Calculated properties

BaCuAsS4 (I-4), neutral S interstitial, 28-atom cell, from the pure elements by SevenNet-0+D3(BJ) (machine-learned potential) → defect formation enthalpy ΔHf -0.60 eV
rhombohedral Al2S3 (R-3), neutral S vacancy, 70-site supercell by r²SCAN → mean outward relaxation of the nearest neighbours around the defect -0.122 Å, max. displacement of host atoms 0.698 Å
tetragonal KTlCl4(0 0 1) surface (I4_1/a), film 11.3 angstroms in thickness by WC → E_vac − E_CBM 5.32 eV
tetragonal Ti2Te (I4/mmm), Zr substitutional on Ti, 1/18 substitution by GGA-PBEsol → substitution energy 0.14 eV
LiLuSTe (P3m1) by r²SCAN → calculated lowest direct band-gap energy E_dir 3.018 eV
MnSi2, slab model of the (001) surface, thickness ~15 Å, Ge replacing the outermost Si atoms by GGA-PBEsol → average nearest-neighbour interatomic distance 2.426 Å, distance between the outermost atomic planes 14.05 Å, substituent–host nearest-neighbor distance in the film 2.645 Å
Zn5SSe3Te (R3m), (11-20) surface, 6.0 Å film by PBEsol+D3(BJ) (remark: doubtful: it includes the strain energy of another functional's geometry) → E_surf 0.70 J/m²
tetragonal Ga2AlNP2(1 0 0) surface (I-4m2), film 7.3 angstroms in thickness by HSE → calculated band gap Eg 1.48 eV
tetragonal Ir2PdGa3(1 1 0) surface (P4/mmm), film 10.3 angstroms in thickness by r2SCAN+D3(BJ)+SOC → electron work function 4.97 eV
ZrS3 (P21/m), Mg substituting for Zr, 1 in 8 by PET-OMat-S (machine-learned potential) (remark: doubtful: it includes the strain energy of another functional's geometry) → substitution energy 3.89 eV
tetragonal CaRuSn(1 0 0) surface (P4/nmm), film 13.5 angstroms in thickness by r2SCAN+rVV10 (remark: doubtful: it includes the strain energy of another functional's geometry) → E_surf 1.39 J/m²
monoclinic AcLaS4 (Cm) by v2-sregTM → calculated band gap Eg 2.20 eV
β-W-type Nb3In, Pb substitutional on In, 1/8 substitution by HSE → density of states N(E) averaged over approximately EF ± 0.4 eV 1.050 states/eV per atom
cubic CrIrGa2(1 1 0) surface (Fm-3m), film 10.7 angstroms in thickness by LDA → net magnetic moment μ 0.80 Bohr magnetons per atom
orthorhombic AgSe2TaO7 (Cmcm) by HSE06+D3 → atomic volume 14.3 Å3/atom [measured: volume = 13.96 Å³/atom (293 K, diffraction)]
tetragonal AgGaS2 by HSE → calculated width of the largest electronic gap close to EF 2.251 eV, calculated energy separation between the highest filled and lowest empty states 2.251 eV [measured: band gap = 2.73 eV]
cubic VAuNi4 (F-43m) by r²SCAN (remark: doubtful: the average over energy may be far from the value at the Fermi level itself, and can even change the other way) → density of states N(E) averaged over approximately EF ± 0.4 eV 1.122 states/eV per atom
cubic Po(1 1 1) surface (Pm-3m), film 11.4 angstroms in thickness by HSE → calculated band gap Eg 0.00 eV [measured: bulk Po (Pm-3m): band gap = 0 eV (metallic, no gap)]
monoclinic HfZrTi2S4Se4 (C2/m) by HSE06+D3(BJ) (remark: doubtful: the gap is so narrow that the bands may be inverted) → electron band mass 0.40 m₀
orthorhombic Cu3AsS2Se2 (Fmm2), Ge substitutional on As, 1/4 substitution by PET-OMat-S (machine-learned potential) → substitution energy -1.01 eV
orthorhombic LaCoAl(1 0 0) surface (Pbcm), film 11.1 angstroms in thickness by vdW-DF3-opt1 (remark: doubtful: it includes the strain energy of another functional's geometry) → E_surf 0.89 J/m²
orthorhombic Mg2Zn3Ga4(1 1 0) surface (Fmmm), film 8.8 angstroms in thickness by r²SCAN (remark: doubtful: the cells may differ in a second way, such as a distortion that only some of them made, so their differences needn't come from the stated change) → film thickness measured between the outermost atomic centers 8.097 Å
monoclinic PbCd3S4 (Pm), As substitutional on S (next to 3 Cd), 1/16 substitution by SCAN+rVV10 → total spin magnetic moment of the cell 1 Bohr magnetons, largest local spin magnetic moment μ_spin 0.202 Bohr magnetons
tetragonal TiCoNiAl5 (I4mm) by EAM (force field) (remark: doubtful: it relaxed to a cell whose proportions differ from the given one's by over 8%) → TiNi2Al5–TiCo2Al5 mixing energy (I4/mmm endmembers as reference) 0.244 meV atom⁻¹
monoclinic SnZnO2(0 1 0) surface (Pm), film 5.1 angstroms in thickness by vdW-DF2 → E_vac − E_CBM 3.93 eV
orthorhombic Cu2SiS3 (Fdd2), O substitutional on S (site 3 of 3), 1/12 substitution by HSE12 → calculated width of the largest electronic gap close to EF 2.581 eV, calculated energy separation between the highest filled and lowest empty states 2.581 eV [measured: undoped Cu2SiS3 (Cc): band gap = 2.56 eV (powder)]
monoclinic SnGeS3 (P2_1/c) by optB86b-vdW → calculated lowest direct band-gap energy E_dir 1.637 eV [measured: band gap = 2.23 eV]
monoclinic Sr2Sn2SeS3 (Cm) by r2SCAN-L → electron band mass 0.18 m₀
Fe6GeSi (P4/mmm) by GGA-PBEsol → density of states N(E) averaged over approximately EF ± 0.4 eV 0.945 states/eV per atom, DOS spin polarization near EF -50.40 %, largest local spin magnetic moment μ_spin 2.130 Bohr magnetons
monoclinic Ru3Pd3Al2Ga4 (C2/m) by r²SCAN → calculated density 9.557 g/cm3, average nearest-neighbour interatomic distance 2.583 Å, unit-cell parameter a 12.94 Å, b 4.313 Å, c 5.948 Å, conventional-cell β 90.05 degrees
monoclinic PbSnS2 (P2_1/c), two-dimensional (2D) nanosheet, 2-layer slab by r2SCAN+rVV10 → ionization potential 4.54 eV
LaLuO3 (Pnma) by HSEsol → median optical transition energy E_med 10.59 eV